DFT results

r²SCAN gives Ca2HgGa (space group P21/m) a V/N of 26.8 Å³ per atom.

r2SCAN+rVV10 predicts that Rb₄NaCuO₃ (space group Immm) has a V/N of 22.8 Å³ per atom.

r²SCAN predicts that PdInSb (space group P4/nmm) has a V/N of 22.8 Å³ per atom.

r²SCAN gives Mg₂Al₇ (space group P-31m) a V/N of 17.3 Å³ per atom.

r2SCAN+U gives Sr₃MnTi₄O₁₂ (space group P4₂/nmc) a V/N of 11.6 Å³ per atom.

r²SCAN gives Y₂Ni₂O₇ (space group Fd-3m) a V/N of 10.7 Å³ per atom.

r²SCAN predicts that RaNi2B2 (space group Cmcm) has a V/N of 16.8 Å³ per atom.

r2SCAN+rVV10 gives Ba₃GeO (space group P4₂/nmc) a V/N of 30.4 Å³ per atom.

r2SCAN+rVV10 predicts that Be₃BPON₄ (space group P2₁) has a V/N of 7.2 Å³ per atom.

Experimentally, La (Fm-3m) has a volume of 37.03 Å³/atom (diffraction). r²SCAN gives fcc lanthanum (space group Fm-3m) (NM calculation) a V/N of 36.9 Å³ per atom.

In the lab, MnB4 (C2/m) shows a volume of 7.33 Å³/atom (diffraction). r²SCAN predicts that manganese tetraboride (MnB₄) (space group Pnnm) has a V/N of 7.2 Å³ per atom.

When Cs2Hg2I4Br2·H2O (Pc) is measured, the volume is 34.30 Å³/atom (296 K, diffraction). r2SCAN+rVV10 gives Cs₂Hg₂I₄Br₂·H₂O (space group Pc) a V/N of 33.2 Å³ per atom.

r²SCAN predicts that Ir₇Ga₈ (space group Pm-3m) has a V/N of 14.4 Å³ per atom.

r2SCAN+D4 predicts that SbTe₂ (space group C2/m) has a V/N of 35.9 Å³ per atom.

r2SCAN+rVV10 gives Pd₅BiS₂ (space group I4/mmm) a V/N of 17.8 Å³ per atom.

GGA-PBEsol gives lanthanum nickel carbide (LaNiC₂) (space group Amm2) a V/N of 13.5 Å³ per atom.